Calculations on TaVMo₂O₁₁ in R3m with HSE06+D3 yield a volume of 14.7 A^3/atom.

With DFT (PBEsol), we obtain for Rb₃Li₃ZnCd₂S₆ in F222 a volume of 22.6 A^3/atom.

With vdW-DF3-opt2, we obtain for Ba₃SrNi₂H₈ in Amm2 a volume of 16.0 A^3/atom.

With HSE06 hybrid DFT, we obtain for tetragonal yttrium sulfide fluoride a volume of 16.1 A^3/atom. As measured, YSF (P63/mmc) has a volume of 19.75 Å³/atom (diffraction).

Calculations on Hf2SiGeO8 in I-4m2 with DFT (PBEsol) yield a volume of 11.1 A^3/atom.

With mBEEF, we obtain for Hf₅MoSi₄ in P4/m a volume of 16.8 A^3/atom.

With r²SCAN+D3(BJ), we obtain for Ru₂RhAl₃ in P4/mmm a volume of 13.1 A^3/atom.

Calculations on LuAlH₆ in Fm3̄m with DFT (PBEsol) yield a volume of 13.2 A^3/atom.

Calculations on HfTa₅Mo₄ in P4/mmm with MACE-MPA-0 (machine-learned potential) yield a volume of 17.5 A^3/atom.

With SevenNet-l3i5 (machine-learned potential), we obtain for Ti₄TaAl₅ in P4/mmm a volume of 16.4 A^3/atom.

With SevenNet-0 (machine-learned potential), we obtain for Ca₃RuFe₂O₉ in P3̄m1 a volume of 11.9 A^3/atom.

Calculations on CaLa2Cu2O6 in I4/mmm with MACE-MPA-0 (machine-learned potential) yield a volume of 13.1 A^3/atom.